Simulation summary

With SOGGA11, we obtain for Ba2NdRuO6 (Fm-3m) (remark: doubtful) a formation energy of -2.0 eV per atom.
With DFT-LDA, we obtain for RbMnC₃N₃ (Fm3̄m) (remark: doubtful: it includes the strain energy of another functional's geometry) a formation energy of -0.2 eV per atom.
Calculations on CaTiF₆ (R3̄) with DFT-LDA (remark: doubtful: it relaxed to a cell whose proportions differ from the given one's by over 8%) yield a formation energy of -3.9 eV per atom.
With r2SCAN meta-GGA, we obtain for IrRhZnAl (P4₂22) a formation energy of -0.8 eV per atom.
With HSE06 hybrid DFT, we obtain for ZrAl₂ (P6₂22) a formation energy of -0.2 eV per atom. In the lab, ZrAl2 (P63/mmc) shows a formation enthalpy of -147 kJ/mol (give or take 0.024, at 298 K, from a review of thermodynamic studies).
Calculations on Ti₂Rh₄Ni₂B (I4/mmm) with r2SCAN meta-GGA yield a formation energy of -0.7 eV per atom.
Calculations on HfZr₂Se₃Te₃ (P3m1) with TM (remark: doubtful: it includes the strain energy of another functional's geometry) yield a formation energy of -1.2 eV per atom.
Calculations on LaAgZn2 (Fm-3m) with rSCAN yield a formation energy of -0.3 eV per atom.